Simulation summary

Task: estimate the r2SCAN meta-GGA result for YNi2Si2 (#139) (+1.6% uniaxial strain along [100]).
Answer: density of states within about 0.2 eV of the Fermi level 0.567 states/eV per atom, energy relative to the unstrained cell 2.234 meV/atom and uniaxial stress, positive in tension 3.292 GPa

Q: What does PET-OMat-S+D3(BJ) (machine-learned potential) give for K2AgInF6 (#225)?
A: The lowest optical phonon at the zone centre (negative if imaginary) is -101.0 cm⁻¹.

Task: estimate the WC result for ordered Mg0.75Zn0.25O (#65) (-0.8% uniaxial strain along [010]).
Answer: mean electron mass 0.29 electron masses

Task: estimate the DFT (PBE) result for MgZnO2 (C2/c).
Answer: energy of formation -1.99 eV per atom

Q: What does PET-MAD-S 1.6 (machine-learned potential) give for Y2CdP2Br2 (#160) (+0.75% biaxial strain in the (0001) plane)?
A: The volume is 29.6 Å³ per atom.

Task: estimate the HSE06@PBE result for ordered Cd0.5Zn0.5Se0.5Te0.5 (#6).
Answer: calculated smallest direct gap 1.338 eV

Task: estimate the DFT (PBE) result for ZrMoTe8 (#89) (remark: doubtful: it includes the strain energy of another functional's geometry).
Answer: energy of formation -0.31 eV per atom

Task: estimate the r2SCAN meta-GGA result for RbFeF4 (rubidium iron tetrafluoride) (#123) (+3% biaxial strain in the (001) plane) (remark: doubtful: the result may have an error that comes from the set-up or the analysis).
Answer: largest spin moment on one atom 3.925 μB

Q: What does DFT (PBE) give for IrNi3Ge2Si2 (Pm) (at 3 GPa)?
A: The volume is 13.4 Å³ per atom.

Task: estimate the DFT (PBE) result for MgO (magnesium monoxide) (#136).
Answer: calculated smallest direct gap 3.530 eV
When MgO (rock-salt, Fm-3m) is measured, the band gap is 8.0 eV (approximate value).

Task: estimate the DFT (PBEsol) result for CoNiAl2 (#65) (+1% biaxial strain in the (001) plane).
Answer: lattice constant a 5.759 Å, lattice constant b 11.59 Å, lattice constant c 2.783 Å, density 6.135 g/cm³, mean distance to the nearest neighbour 2.465 Å and shortest distance from Al to its first shell of neighbours 2.459 Å

Q: What does DFT (PBE) give for nitratine (nitrate of soda) (-0.5% uniaxial strain along [11-20]) (remark: doubtful)?
A: The hole mass (harmonic mean over directions) is 6.925 m_e.

Q: What does PW91 give for LaPd2Si (R-3m)?
A: The volume is 20.4 Å³ per atom.

Q: What does DFT (PBEsol) give for TaWCN (#156)?
A: The density of states within about 0.4 eV of the Fermi level is 0.280 states/eV per atom.

Task: estimate the optB88-vdW result for TaWS4 (#187) (+0.8% uniaxial strain along [11-20]).
Answer: density of states within about 0.2 eV of the Fermi level 0.399 states/eV per atom, energy relative to the unstrained cell 0.683 meV/atom and uniaxial stress, positive in tension 1.500 GPa

Task: estimate the DFT (PBEsol) result for cubic boron monoarsenide (#216).
Answer: calculated smallest direct gap 3.251 eV
Measurements on BAs (F-43m) find a smallest direct gap of 4.12 eV (zinc blende, 300 K, spectroscopic ellipsometry).

Q: What does DFT (PBEsol) give for HfSiO4 (hafnium(IV) silicate) (#3) (-0.75% uniaxial strain along [010]) (remark: doubtful)?
A: The hole mass (harmonic mean over directions) is 3.064 m_e.

Q: What does PBE+U give for Cu2CoZr2F14 (C2/m)?
A: The net moment is 0.16 μB per atom.

Q: What does PET-MAD-S 1.6 (machine-learned potential) give for CuInS2 (P3m1)?
A: The energy of formation is -0.58 eV per atom.
Experimentally, CuInS2 (I-42d) has a formation enthalpy of -222 kJ/mol (give or take 0.034, from 902 to 1,110 K, by Knudsen-cell mass spectrometry).

Task: estimate the r2SCAN+D3(BJ) result for InGaSe2 (R3m).
Answer: energy of formation -0.65 eV per atom

Task: estimate the PET-OMat-S (machine-learned potential) result for MgPbZn4S6 (R3m).
Answer: volume 22.7 Å³ per atom

Q: What does PET-OMAD-S (machine-learned potential) give for In2Al3P3As2 (R3m) (+2.4% biaxial strain in the (0001) plane, other dimensions held)?
A: The energy relative to the unstrained cell is 13.37 meV/atom and the mean in-plane stress, positive in tension is 3.635 GPa.

Task: estimate the r2SCAN meta-GGA result for WVO4 (#14) (spins alternating (001) planes) (remark: doubtful: it includes the strain energy of another functional's geometry).
Answer: energy relative to the ferromagnetic start 116.1 meV per V atom

Q: What does DFT (PBE) give for ordered Cd0.5Zn0.5SnO3 (#146) (+2.25% shear strain between [1-100] and [0001])?
A: The calculated band gap is 1.35 eV.